DFT results

Ga2Mg2Te5 in P-3m1, No. 164, start: HSE06; G0W0@HSE06; minimum direct energy gap E_g from HSE06-based G₀W₀ 1.16 eV; minimum direct gap minus fundamental gap (G0W0 on HSE06) 0.00 eV
RuP3 in P-1, No. 2, start: HSE06; G0W0@HSE06; minimum direct energy gap E_g from HSE06-based G₀W₀ 1.93 eV; minimum direct gap minus fundamental gap (G0W0 on HSE06) 0.18 eV
GaHg2CuS4 in I-4, No. 82, start: HSE06; G0W0@HSE06; minimum direct energy gap E_g from HSE06-based G₀W₀ 0.95 eV; minimum direct gap minus fundamental gap (G0W0 on HSE06) 0.00 eV
copper germanium sulfide in Cmc21, No. 36, start: HSE06; G0W0@HSE06; minimum direct energy gap E_g from HSE06-based G₀W₀ 1.46 eV; minimum direct gap minus fundamental gap (G0W0 on HSE06) 0.00 eV [measured: Cu2GeS3 (Cc): band gap = 1.59 eV (exciton photoluminescence)]
AgIn3As2Te2 in P-4m2, start: HSE06; G0W0@HSE06; minimum direct energy gap E_g from HSE06-based G₀W₀ 0.65 eV; minimum direct gap minus fundamental gap (G0W0 on HSE06) 0.00 eV